Formula & Symmetry & Case & Theory & Remark & Result & lab value \\
\hline
Mo$_2$S$_3$Se & P2$_1$/m & P$_{S}$ (site 3 of 3), 16.7% P substitution & rev-vdW-DF2 & doubtful: the cell isn't fully relaxed & calculated widest gap near the Fermi level 0.331 eV; calculated gap between filled and empty levels 0.000 eV & Mo2S3Se (alloy, P63/mmc): optical gap = 1.79 eV (1 layer, photoluminescence) \\
(001)-oriented TiBa$_2$O$_4$ surface & I4/mmm & d$_{slab}$ = 6.7 Å & DFT-HSE06 & - & calculated smallest direct gap 3.225 eV & - \\
TiSnSe4 & P2/m & sheet, 4 layers & r2SCAN+SOC & - & density of states at the Fermi level 0.239 states/eV per atom & - \\
(100)-oriented NbTaN surface & P4/nmm & d$_{slab}$ = 6.3 Å & DFT-PBEsol & - & calculated band gap 0.0 eV & - \\
W$_5$Ge$_3$ & P6$_3$/mcm & - & DFT-PBEsol & - & lattice constant a 7.365 Å; lattice constant c 5.144 Å & - \\
MgAl4HfN6 & Cm & - & DFT-PBE & - & calculated band gap 3.8 eV & - \\
(10-10)-oriented Al2InGaO6 surface & P-3m1 & 5.4 Å film & DFT (LDA) & - & surface energy 1.2 J/m2 & - \\
(0001)-oriented h-BN-type MgO surface & - & d$_{slab}$ = 12.7 Å & DFT-PBE & - & surface energy 0.8 J/m2 & MgO (Fm-3m): mean surface energy = 1 J/m² (298 K, in vacuum or inert gas) \\
InSbTe$_3$ & R3m & nanosheet, layer number N = 1 & DFT (LDA) & - & calculated smallest direct gap 0.963 eV & - \\
(11$\bar{2}$0)-oriented Al$_2$GaAsSb$_2$ surface & P3m1 & d$_{slab}$ = 8.6 Å & DFT-PBE & - & mean distance to the nearest neighbour 2.572 Å; distance between the film's outermost nuclei 7.280 Å; shortest distance between two atoms 2.448 Å & - \\
Ga4AlAs5 & R3m & (11-20) surface, 6.1 Å film & optB88-vdW & doubtful: it includes the strain energy of another functional's geometry & surface energy 0.8 J/m2 & - \\
Fe3Ni2 & C2/m & - & EAM (force field) & - & volume 12 Å³/atom & - \\
AuSrSi$_3$ & I4mm & - & DFT (LDA) & - & density of states within about 0.2 eV of the Fermi level 0.251 states/eV per atom & - \\
AgTi$_2$ & I4/mmm & v$_{Ag}^{0}$, 27-atom supercell & DFT-PBE & - & mean outward shift of the defect site's first shell of neighbours -0.017 Å; largest shift of a host atom 0.038 Å & - \\
Cd3Zn2S4Te & Cm & Be substituting for Zn (next to 1 S and 3 Te), 1 in 6 & DFT (LDA) & - & substitution energy -0.3 eV & - \\
pyrite PdSe$_2$ & - & - & DFT-PBEsol & - & lattice constant a 6.153 Å; density 7.538 g/cm³; mean distance to the nearest neighbour 2.492 Å; mean distance from Pd to its 6 nearest neighbours 2.571 Å & PdSe2 (distorted pyrite-type orthorhombic, Pbca): density = 6.77 g/cm³ \\
(100)-oriented In$_2$SeS surface & Pmn2$_1$ & d$_{slab}$ = 4.1 Å & HSE06@PBE & - & electron affinity 4.3 eV & - \\
(0001)-oriented Mo$_3$NaS$_3$ surface & P6$_3$/m & d$_{slab}$ = 8.9 Å & DFT-PBE & - & mean distance to the nearest neighbour 2.544 Å; distance between the film's outermost nuclei 6.702 Å; shortest distance between two atoms 2.455 Å & - \\
PdAg$_2$P$_2$O$_7$ & C2/c & - & SevenNet-0 (machine-learned potential) & - & formation energy -1.4 eV/atom & - \\
CoFe & Pm-3m & (110) surface, 3.9 Å film & DFT-PBE & doubtful: it includes the strain energy of another functional's geometry & surface energy 2.3 J/m2 & - \\
Si$_3$Ge$_3$N$_8$ & R$\bar{3}$m & - & HSE06@PBE & - & calculated band gap 3.8 eV & - \\
TaYO$_4$ & P2$_1$/c & - & DFT-r2SCAN & - & volume 13 Å³/atom & TaYO4 (P2/c): volume = 12.22 Å³/atom (diffraction) \\
(110)-oriented HfZrN$_2$ surface & P4/mmm & d$_{slab}$ = 4.5 Å & DFT-PBEsol & - & density of states within about 0.2 eV of the Fermi level 0.486 states/eV per atom & - \\
ScLaSi$_2$O$_7$ & C2 & - & DFT-PBE & - & formation energy -3.2 eV/atom & - \\
GeBiSbS$_4$ & R3m & Pb$_{Sb}$, sublattice concentration 1/4 & rev-vdW-DF2 & - & calculated widest gap near the Fermi level 0.269 eV; calculated gap between filled and empty levels 0.000 eV & - \\
Si$_2$GeSn & P3m1 & H$_{i}^{0}$, vs. pure elements, 36 atoms/cell & PET-OMAD-S (machine-learned potential) & - & formation energy 0.8 eV & - \\
NbTaAl$_2$O$_8$ & P2 & - & DFT (LDA) & doubtful: it includes the strain energy of another functional's geometry & formation energy -3.3 eV/atom & - \\
(110)-oriented L10 NiPd surface & - & d$_{slab}$ = 11.3 Å & r2SCAN+rVV10 & - & density of states within about 0.2 eV of the Fermi level 1.156 states/eV per atom; spin polarisation near the Fermi level -78.48 %; largest spin moment on one atom 1.026 μB & - \\
ZrTaAlC & P-3m1 & neutral Al interstitial, 32-atom cell, from the pure elements & DFT-PBE & doubtful & formation energy 0.6 eV & - \\
(010)-oriented TiHfSi$_4$ surface & Amm2 & d$_{slab}$ = 3.6 Å & DFT-PBE & - & mean distance to the nearest neighbour 2.440 Å; distance between the film's outermost nuclei 4.671 Å; shortest distance between two atoms 2.350 Å & - \\
(110)-oriented MoB surface & I4$_1$/amd & d$_{slab}$ = 5.5 Å & DFT (LDA) & - & density of states within about 0.4 eV of the Fermi level 0.546 states/eV per atom & - \\
AlGaMg$_3$O$_6$ & R3m & v$_{O}^{0}$ (site 3 of 6), vs. pure elements, 44 atoms/cell & r2SCAN+D3(BJ) & doubtful: it includes the strain energy of another functional's geometry & formation energy 6.4 eV & - \\